First-principles data

formula & symmetry & system & theory & result & experiment \\
\hline
SrPdTl2 & Cmcm & - & r2SCAN+rVV10 & atomic volume 25.2 Å³/atom & volume = 25.20 Å³/atom (273 K, diffraction) \\
PdRhSi & F-43m & wavelength: 633, thickness: 10 & PBEsol, from the optical spectrum & Drude plasma frequency 6.34 eV & - \\
CdPbI4 & P2/m & - & r2SCAN & highest hole effective mass in any crystal direction 1.77 mₑ; VB1–VB2 splitting at the VBM 0.53 eV; minimum energy separation to the next conduction band for states near the CBM 0.82 eV; smallest energy separation to the next band among states near the valence band maximum 0.40 eV; magnitude of the exchange splitting of the conduction band edge 0.00 eV; magnitude of the exchange splitting of the valence band edge 0.00 eV & - \\
MoHfSi & F-43m & - & r2SCAN, for the best-conducting or the mean polarisation & first plasmon energy Ep (best-conducting or mean polarisation) 15.86 eV & - \\
xenotime erbium phosphate & - & - & r2SCAN & calculated density 6.25 g/cm^3; energy above the convex hull of competing phases -177 meV/atom & - \\
LiGaGe-type lithium zinc antimonide & - & - & r2SCAN & average electron effective mass 0.28 mₑ & - \\
OsMoTa2 & Fm-3m & - & PBEsol & temperature coefficient of resistivity (TCR) due to electron-phonon scattering at 300 K 0.37 % per K & - \\
Ba2OI2 & Ibam & - & r2SCAN & calculated energy gap 3.39 eV & - \\
CaAg2S2 & P-3m1 & - & r2SCAN & atomic volume 20.7 Å³/atom & - \\
AuNiSr4 & Pmc21 & - & r2SCAN & calculated energy gap 0.00 eV & - \\
IrCaAs & P213 & temperature: 300, grain: 50 & Boltzmann equation in PET-MAD, on a structure that the potential relaxed and DFT didn't & ratio of coherences' conductivity κC to total lattice thermal conductivity at 300 K (Boltzmann equation, machine-learned force field) 10 %; MLIP-BTE ratio of four-phonon to total scattering for heat-conducting modes at T = 300 K 7 %; phonon MFP at 50% of cumulative κL at 300 K from the Boltzmann transport equation with an MLIP 20.7 nm; κl,avg (grain size 50 nm, 300 K, MLIP-BTE) 0.81 W/mK & - \\
PrLiBr2 & P63/mmc & - & PBEsol, fully quasi-harmonic & average linear CTE at 300 K from full quasi-harmonic PBEsol calculations 36.6 ppm/°C & - \\
Nb2BTe2 & P-3m1 & wavelength: 633, thickness: 10 & r2SCAN, for the best-conducting or the mean polarisation & first plasmon energy Ep (best-conducting or mean polarisation) 19.35 eV & - \\
S-phase Al2CuMg & - & - & r2SCAN & solar-weighted absorptance of a planar surface 31 %; −Re(ε)/Im(ε) at a wavelength of 532 nm 0.25; reflectance R at λ = 532 nm 64 %; daylight transmittance at a film thickness of 10 nm 13 %; reflectance contrast between polarisations at 532 nm 12 points & - \\
PdBaAs & P63/mmc & - & r2SCAN & ρ(300 K) 34.4 micro-ohm cm & - \\
La2CBr & P-3m1 & - & r2SCAN & largest local moment 0.09 Bohr magnetons; spontaneous magnetization 0.07 T; absolute DOS spin polarization at EF 27 % & - \\